First-principles data

With r2SCAN+rVV10, we obtain for rhombohedral BiScS$_{3}$ (R3c) a mean atomic volume of 23.7 Å3/atom.
With r2SCAN+rVV10, we obtain for monoclinic Sr$_{2}$CaWO$_{6}$ a mean atomic volume of 13.7 Å3/atom. Measurements on Sr2CaWO6 (P21/c) find a volume of 13.84 Å³/atom (293 K, diffraction).
Calculations on Ra3Co2O7 (P2/c) with DFT-r2SCAN yield a mean atomic volume of 15.1 Å3/atom.
With DFT-r2SCAN, we obtain for cubic CaTi$_{7}$Co$_{16}$Ge$_{8}$ (Fm$\bar{3}$m) a mean atomic volume of 12.4 Å3/atom.